Calculated properties

| Crystal | Symmetry | Case | Functional | Theoretical band gap [eV] | lab value |
|---|---|---|---|---|---|
| ZnSiN2 | R3m | -0.8% biaxial strain in the (0001) plane | PBE+D3(BJ) | 0.8 | - |
| tetragonal Bi2PbSnO6 | P4/mmm, No. 123 | - | GGA-PBEsol | 0.0 | - |
| LiTaO3 | Pm-3m | - | GGA-PBEsol | 2.3 | LiTaO3 (R3c): band gap 4.8 eV (powder, UV-vis diffuse reflectance) |
| monoclinic InGaAl2O6 | Cm, No. 8 | (001)-plane biaxial strain: +1% | DFT-LDA | 2.6 | - |
| BaPb2Zr3O9 | Amm2 | - | HSE06@PBE | 4.5 | - |
| cubic ordered Mg0.75Zn0.25O | Pm-3m, No. 221 | uniaxial strain ε = +2.4% along [111] | GW (G0W0 from PBE) | 4.3 | - |
| monoclinic Cu2ZnSnSSe3 | Cm, No. 8 | +3% biaxial strain in (001), no Poisson relaxation | HSE06 hybrid DFT | 0.6 | Cu2ZnSn(S0.25Se0.75)4 (alloy, kesterite, I-4): optical gap 1.1 eV (film, solar cell absorber, S/(S+Se) ratio by EDS, external quantum efficiency) |
| orthorhombic Rb2NiTe2 | Immm, No. 71 | - | HSEsol | 1.3 | - |
| LaRu3Pb2 | P6/mmm | - | GGA-PBE | 0.0 | - |
| cubic V2ReRu | Fm-3m, No. 225 | at the lattice parameters of Ta2ReRu | GGA-PBE | 0.0 | - |
| Sn2SiGeSe8 | - | freestanding sheet, strained +4.8% along both in-plane axes | HSE06 hybrid DFT | 0.8 | - |
| ZrAsBr | - | sheet | GLLB-SC | 2.8 | - |
| orthorhombic InGaO3 | Pnma, No. 62 | - | HSE06 hybrid DFT | 3.0 | InGaO3 (β-Ga2O3 type, C2/m): band gap 3.3 eV (approximate) |
| GaBNP | P-6m2 | -2.4% biaxial strain in the (0001) plane | HSE06@PBE | 0.6 | - |
| tetragonal CrFeGa2 | P4/mmm, No. 123 | - | GGA-PBE | 0.0 | - |
| CsCl-type LaHg | Pm-3m | +3% biaxial strain in the (001) plane | PBEsol+SOC | 0.0 | - |